Computed values

Cu2ZnSnSe4 in I-42m
functional: AM05
lattice constant a: 5.676 Å
lattice constant c: 11.346 Å
experimental value: a = 5.688, c = 11.338 Å (diffraction)

beta-digallium triselenide in Cc, no. 9
functional: AM05
lattice constant a: 6.720 Å
lattice constant b: 11.804 Å
lattice constant c: 6.678 Å
cell angle β: 108.60 degrees
experimental value: a = 6.66 Å (diffraction structure determination, on the paper's own axes)

K$_2$EuSiSe$_5$ in P2$_1$/c, no. 14
functional: HSE06
lattice constant a: 11.739 Å
lattice constant b: 10.014 Å
lattice constant c: 9.023 Å
cell angle β: 91.58 degrees

PrPt in Pnma, no. 62
functional: r2SCAN0
lattice constant a: 7.359 Å
lattice constant b: 4.673 Å
lattice constant c: 5.708 Å

3C-SiC in F-43m
functional: r2SCAN0
lattice constant a: 4.337 Å
experimental value: a = 4.36 Å (3C, 300 K)

fluorite cadmium(II) fluoride in Fm$\bar{3}$m, no. 225
functional: LAK
lattice constant a: 5.436 Å
experimental value: a = 5.4 Å (fluorite, 298 K)

delafossite cuprous chromite
functional: revPBE
lattice constant a: 3.004 Å
lattice constant c: 17.390 Å
experimental value: a = 2.975, c = 17.103 Å (polycrystal, XRD)

rock-salt calcium sulphide in Fm$\bar{3}$m, no. 225
functional: HSE06
lattice constant a: 5.696 Å
experimental value: a = 5.69 Å (cubic)

tin selenohypodiphosphate (Sn$_2$P$_2$Se$_6$) in P2$_1$/c, no. 14
functional: HSEsol
lattice constant a: 6.766 Å
lattice constant b: 7.732 Å
lattice constant c: 11.732 Å
cell angle β: 124.73 degrees
experimental value: a = 6.808, b = 7.682, c = 11.667 Å (single crystal, 293 K, single-crystal X-ray diffraction, on the paper's own axes)

CsLiSO4 in Pnma
functional: SCAN
lattice constant a: 8.609 Å
lattice constant b: 5.437 Å
lattice constant c: 9.533 Å
experimental value: a = 8.809, b = 5.449, c = 9.444 Å (diffraction, on the paper's own axes)

tetragonal bismuth chloride oxide in P4/nmm, no. 129
functional: r2SCAN+D4
lattice constant a: 3.888 Å
lattice constant c: 7.430 Å
experimental value: a = 3.9, c = 7.38 Å (bismoclite, X-ray diffraction)

A15 V$_3$Sn in Pm$\bar{3}$n, no. 223
functional: r2SCAN+rVV10
lattice constant a: 5.006 Å
experimental value: a = 4.94 Å (cubic)